Simulation summary

compound; space group; system; functional; remark; result; lab value
rhombohedral ordered Cd0.5Zn0.5O; R3m, #160; -; r2SCAN; -; volume per atom 14 Å3/atom; -
trigonal ordered MoSe1.5Te0.5; P3m1, #156; -; r²SCAN+rVV10; doubtful: it includes the strain energy of another functional's geometry; formation energy per atom -0.6 eV/atom; -
hexagonal ordered Sn0.25Ge0.75; P63mc, #186; -3% strain applied along the [0001] axis; r2SCAN; -; "unit-cell edge length a 4.194 Å; c 13.29 Å; mass per unit volume 5.523 g/cc; avg. NN distance r_NN 2.483 Å; shortest Ge–X distance (X in the first shell) 2.412 Å; maximum distance from Ge to its first-shell neighbors 2.622 Å"; -
ZrVS4; P-6m2; -; r2SCAN; -; computed E_g 0.0 eV; -
hexagonal WN2; P-6m2, #187; +2% strain applied along the [1-100] axis; r2SCAN; -; volume per atom 10 Å3/atom; unstrained WN2 (R-3m): volume = 13.18 Å³/atom (diffraction)
SnOHCl; Pmm2; on the lattice of TiOHCl; BLYP; -; electronic density of states near the Fermi level (within about 0.2 eV) 0.040 states/eV per atom; -
trigonal ordered In0.5Ga0.25Al0.25O; P-3m1, #164; -; PBE; -; formation energy per atom -1.8 eV/atom; -
trigonal GeSiCSn; P3m1, #156; P = 8 GPa; PBE; -; computed E_g 0.0 eV; -
trigonal ordered In0.5Ga0.5P; P3m1, #156; -; PBE0; -; computed minimum vertical band gap 2.083 eV; In0.5Ga0.5P (alloy, F-43m): band gap = 1.9 eV (295 K)
rhombohedral Zr2NO; R-3m, #166; P = 10 GPa; PBEsol; -; "unit-cell edge length a 3.176 Å; c 15.62 Å; mass per unit volume 7.758 g/cc; avg. NN distance r_NN 2.228 Å; shortest O–X distance (X in the first shell) 2.293 Å; maximum distance from O to its first-shell neighbors 2.293 Å"; -
cubic Ir2Sc; Fd-3m, #227; at the lattice parameters of ScNi2; PBE+rVV10L; -; electronic density of states near the Fermi level (within about 0.2 eV) 0.533 states/eV per atom; -
hexagonal Ni5Y; P6/mmm, #191; -; PBEsol; -; "electronic density of states near the Fermi level (within about 0.2 eV) 1.033 states/eV per atom; spin polarization P close to the Fermi level -22.03 %; maximum site-projected spin moment 0.328 Bohr magnetons"; -
B2 PdCu; Pm-3m; at 6 GPa; revPBE; -; Fermi-surface average of v_F 3.888 10⁵ m/s; -
monoclinic MgGe3O7; C2, #5; -; vdW-DF-cx; -; m_h* (harmonic average over directions) 4.008 m0; -
delafossite CuInO2; R-3m; -2% uniaxial strain along [0001]; r2SCAN; without LO-TO splitting; highest-frequency Γ mode without LO–TO splitting 692 cm^-1; unstrained CuInO2 (3-layer polytype, R-3m): highest zone-centre phonon = 678 cm⁻¹ (powder, Raman)
tetragonal ordered Ge0.1Si0.9; I-4, #82; -; revPBE; doubtful: it includes the strain energy of another functional's geometry; formation energy per atom 0.0 eV/atom; -
BiMnSbTe4; -; sheet; LAK; -; conduction band minimum below the vacuum level 3.7 eV; -
trigonal Ca3Zn6As3BiP2; P31m, #157; -1.6% strain applied along the [11-20] axis; PBE; -; "strain energy per atom 1.912 meV per atom; uniaxial tensile stress (negative in compression) -1.673 GPa"; -
hexagonal NiTe; P63/mmc, #194; at the lattice parameters of TiTe; AM05; -; net spin moment 0.0 μ_B/atom; -
Si3C; P-4m2; -; r2SCAN; -; volume per atom 15 Å3/atom; -
trigonal CdPb2SeTe2; P3m1, #156; P = 3 GPa; r²SCAN+D3(BJ); -; volume per atom 28 Å3/atom; -
HfNb6N7; R-3m; -; LAK; -; electronic density of states near the Fermi level (within about 0.4 eV) 0.479 states/eV per atom; -
cubic GaNiPdCu; F-43m, #216; P = 2.5 GPa; LDA; -; volume per atom 12 Å3/atom; -
Ge2Sb2Te5; Cm; -; PBEsol; -; volume per atom 30 Å3/atom; -